Calculated properties

Al$_4$IrNi$_2$Pt (No. 38) | MACE-MPA-0 (machine-learned potential) | K$_0$: 192 GPa
BInNbTa (No. 164), using the TaNbInC cell parameters | r²SCAN | K$_0$: 195 GPa
Cu$_3$HgZn (No. 15) | PET-OMat-S (machine-learned potential) | K$_0$: 107 GPa
K8NaLi3As4 (Imm2) | PET-MAD-S 1.6 (machine-learned potential) | K$_0$: 17 GPa
Fe$_3$Mn$_5$ (No. 65) | PBEsol (remark: doubtful) | K$_0$: 228 GPa
SeY (No. 186) | SevenNet-l3i5 (machine-learned potential) (remark: doubtful: it relaxed to a cell whose proportions differ from the given one's by over 8%) | K$_0$: 52 GPa [experiment: SeY (Fm-3m): bulk modulus = 82 GPa (powder, high-pressure energy-dispersive XRD)]
MgMo5Te8 (F-43m) | MACE-MPA-0 (machine-learned potential) | K$_0$: 78 GPa
InPt$_7$ (No. 225) | HISS | K$_0$: 256 GPa